* rock salt CaTe (No. 225): HSE06@PBE calculated band gap 2.34 eV [experiment: optical gap 4.1 eV]
* V (No. 229): DFT (LDA) calculated band gap 0.00 eV [experiment: band gap 0 eV (a metal, no gap)]
* Mg₂CaSb₂ (No. 164): GW (G₀W₀@PBE) calculated band gap 1.43 eV
* AuLaGe (No. 186), under 0.5 GPa: DFT (PBEsol) calculated band gap 0.00 eV
* antifluorite K₂Te, under 3 GPa: DFT (PBEsol) calculated band gap 2.49 eV
* fluorite-type BaCl₂: hybrid DFT (HSE06) calculated band gap 6.90 eV
* ZnSe (No. 36): DFT (PBE) calculated band gap 1.18 eV [experiment: ZnSe (F-43m): band gap 2.7 eV (bulk)]
* LiPtGa2 (Fm-3m): DFT (r2SCAN) calculated band gap 0.00 eV
* rock-salt ScN (Fm-3m), at 2 GPa: DFT (PBEsol) calculated band gap 0.00 eV [experiment: ScN (Fm-3m) at ambient pressure: band gap 0.9 eV]
* ZnCa₂N₂ (No. 139), under 4 GPa: GW (G₀W₀@PBE) calculated band gap 1.40 eV [experiment: ZnCa2N2 (crystalline ZnCa2N2, I4/mmm) at ambient pressure: band gap 1.6 eV (powder)]
* zinc blende ZnS, biaxial ε_∥ = +1.2%, (001) plane: DFT (PBEsol) calculated band gap 1.99 eV [experiment: unstrained ZnS (β, zincblende, F-43m): band gap 3.84 eV]
* C (No. 227): DFT (PBE) calculated band gap 4.26 eV [experiment: band gap 5.3 eV (diamond, 298 K)]
* cubic ReO₃, under 15 GPa: DFT (PBEsol) calculated band gap 0.00 eV [experiment: ReO3 (Pm-3m) at ambient pressure: band gap 0 eV (a metal, no gap)]
* AlB₂N₂P (No. 156): DFT (r2SCAN) calculated band gap 0.30 eV
* GaTlSe₂ (No. 140), using the TlInSe₂ cell parameters: DFT (PBEsol) calculated band gap 0.55 eV [experiment: unstrained GaTlSe2 (C2/c): band gap 1.93 eV]
* B32 AlLi, under 20 GPa: DFT (PBEsol) calculated band gap 0.00 eV [experiment: AlLi (NaTl type, Fd-3m) at ambient pressure: band gap 0 eV (metallic, no gap)]
* CsCl-type CsBr: WC calculated band gap 4.45 eV [experiment: band gap 7.3 eV (CsCl type, mostly low-temperature values)]
* MgGeN₂ (No. 166), uniaxial [0001] strain of +1.6%: HSE06@PBE calculated band gap 3.49 eV [experiment: MgGeN2 (Pna21): band gap 4.28 eV (film, optical transmittance)]
* B1 CaS: GW (G₀W₀@PBE) calculated band gap 4.10 eV [experiment: band gap 4.43 eV]
* GaBP₂ (No. 115): HSE06@PBE calculated band gap 1.01 eV
* AlTa₃ (No. 194): SCAN calculated band gap 0.00 eV [experiment: AlTa3 (phase not stated): band gap 0 eV (metallic, no gap)]
* Au₂S (No. 224), biaxially strained by +2% in the (001) plane, cell otherwise fixed: HSE06@PBE calculated band gap 2.78 eV
* half-Heusler TiNiSn (F-43m), at 5 GPa: GW (G₀W₀@PBE) calculated band gap 0.73 eV
* HfSiC₂ (No. 156): DFT (PBEsol) calculated band gap 1.19 eV